Formula & Space group & Case & Method & Remark & Result & experimental value \\
\hline
AgPd$_{5}$ & P4/mmm & O$_\text{i}^{0}$, 54-atom cell & r2SCAN meta-GGA & - & maximum atomic displacement in the host lattice 0.228 Å & - \\
CuMg$_{3}$Y$_{2}$ & R$\bar{3}$m & Ca$_\text{Y}$, 1 in 8 & DFT (PBEsol) & - & D(E) averaged from about 0.4 eV below to about 0.4 eV above E$_{F}$ 0.899 states/eV per atom & - \\
TiVGe & Pnma & (001) surface, 4.0 Å film & PET-MAD-S 1.6 (machine-learned potential) & - & surface energy σ 2.5 J m⁻² & - \\
CMgSc$_{2}$Sn & P2/m & - & r2SCAN meta-GGA & - & unit-cell edge length a 4.373 Å; lattice parameter b 4.547 Å; cell parameter along the c axis 4.546 Å & - \\
In & I4/mmm & vanadium substitutional, 1 in 32 & PBEsol+DMFT & - & largest screened d-shell local moment in the paramagnetic phase 3.452 μB; max. instantaneous d moment 3.615 μB & - \\
Ag$_{3}$Pt$_{2}$ & R$\bar{3}$m & Cd$_\text{Ag}$ (next to 6 Ag and 6 Pt), 1 in 21 & DFT (PBEsol) & - & energy of substitution -0.6 eV & - \\
GaMg$_{2}$ & P31c & Ge$_\text{Ga}$ (9-fold site), 1 in 18 & PET-OMat-S (machine-learned potential) & doubtful & energy of substitution 0.0 eV & - \\
D022 NbPd$_{3}$ & I4/mmm & vanadium replacing Nb, 1 in 9 & DFT (PBEsol) & - & D(E) averaged from about 0.4 eV below to about 0.4 eV above E$_{F}$ 0.536 states/eV per atom; spin polarisation near the Fermi level 8.67 %; cell spin magnetic moment 1.076 μB; largest single-site spin moment (m$_{max}$) 1.124 μB & - \\
AgGaSc & P$\bar{6}$m2 & - & r2SCAN+SOC & - & D(E) averaged from about 0.4 eV below to about 0.4 eV above E$_{F}$ 0.563 states/eV per atom & - \\
GeHgSr$_{2}$ (110) & Fm$\bar{3}$m & 5.5 Å film & r2SCAN meta-GGA & - & surface energy σ 0.6 J m⁻² & - \\
SbSc$_{4}$Te$_{3}$ (100) & I4/mmm & 14.5 Å film & HSE06 hybrid DFT & doubtful: it includes the strain energy of another functional's geometry & surface energy σ 0.4 J m⁻² & - \\
Ta4Rh & I4/m & (110) surface, 5.0 Å film & r2SCAN meta-GGA & - & computed energy gap 0.0 eV & - \\
Nb2MoReSe8 & Pmm2 & - & DFT-LDA & - & D(E) averaged from about 0.4 eV below to about 0.4 eV above E$_{F}$ 0.548 states/eV per atom & - \\
Gd2SCl4 & C2/c & (001) surface, 6.8 Å film & HSE06 hybrid DFT & - & largest single-site spin moment (m$_{max}$) 7.007 μB & - \\
AgHg2GaSe3S & Cm & - & DFT-LDA & doubtful: it includes the strain energy of another functional's geometry & formation energy referenced to the I$\bar{4}$2m phases of AgHg$_{2}$GaSe$_{4}$ and AgHg$_{2}$GaS$_{4}$ 2.248 meV atom⁻¹ & - \\
GaO$_{4}$Ta & Cmmm & N$_\text{O}$ (next to 1 Ga and 2 Ta), 1 in 16 & DFT (PBEsol) & - & energy of substitution 4.8 eV & - \\
Ga$_{2}$HgSe$_{3}$Te & P1 & Li$_\text{Hg}$, 1 in 5 & DFT (PBEsol) & - & energy of substitution -0.7 eV & - \\
c-Hf$_{3}$N$_{4}$ & - & Sb$_\text{Hf}$, 1 in 12 & r2SCAN meta-GGA & - & unit-cell edge length a 6.746 Å; average distance from the dopant site to its 8 nearest neighbors 2.393 Å; ΔV/V (per-atom volumes) 1.799 % & - \\
Rb$_{2}$S$_{4}$Sn$_{2}$Sr & C2/m & - & HSE06 hybrid DFT & - & V/N 31 Å³ per atom & - \\
PdSO4 & C2/c & - & DFT (PBEsol) & - & unit-cell edge length a 7.285 Å; lattice parameter b 6.415 Å; cell parameter along the c axis 7.584 Å & a = 7.84, b = 5.18, c = 7.91 Å (on the paper's own axes) \\
SrPb2O2Cl2 & C2/m & - & MN12-SX & - & computed widest gap in the density of states around E$_{F}$ 3.403 eV; computed ε(lowest unoccupied) − ε(highest occupied) 3.403 eV & - \\
CuNiS$_{4}$ & - & P$_\text{S}$ (site 2 of 2) in a sheet, 1 in 24 & r2SCAN+rVV10 & - & D(E) averaged from about 0.4 eV below to about 0.4 eV above E$_{F}$ 0.350 states/eV per atom & - \\
W2S3Se & Imm2 & neutral S vacancy (site 1 of 3), 24-atom cell, from the pure elements & DFT (PBEsol) & doubtful: it includes the strain energy of another functional's geometry & formation enthalpy 3.7 eV & - \\
Zr2Ni4InGa & P-3m1 & (10-10) surface, 3.6 Å film & r2SCAN meta-GGA & - & surface energy σ 2.4 J m⁻² & - \\
Co$_{2}$CuTi$_{3}$ & P4/mmm & - & DFT-LDA & - & total magnetic moment per atom 0.0 μ_B/atom & - \\
PdPt$_{4}$RhTa$_{6}$ & I4/mmm & - & HISS & - & V/N 16 Å³ per atom & - \\
Ag2CdSiSSe3 & Cm & (010) surface, 4.1 Å film & HSE06 hybrid DFT & - & IP 6.0 eV & - \\
Mn2Pt6Ni & Fmmm & - & PBEsol+DMFT & not the ground state & largest screened d-shell local moment in the paramagnetic phase 3.695 μB; max. instantaneous d moment 3.843 μB & - \\
ordered Hf$_{0.25}$Ti$_{1.75}$N (010) & Imm2 & 10.4 Å film & HISS & - & WF 3.5 eV & - \\
MgRu$_{5}$Y$_{6}$ & C2/m & Fe$_\text{Ru}$ (site 3 of 3), 1 in 10 & HSE06 hybrid DFT & doubtful: it includes the strain energy of another functional's geometry & energy of substitution 0.9 eV & - \\
FeGeMn & P$\bar{6}$2m & v$_\text{Ge}^{0}$ (next to 6 Fe and 3 Mn), 27-atom cell, from the pure elements & HSE06 hybrid DFT & doubtful: it includes the strain energy of another functional's geometry & formation enthalpy -0.4 eV & - \\
GeIrTi & P$\bar{6}$m2 & - & vdW-DF-cx & - & V/N 15 Å³ per atom & - \\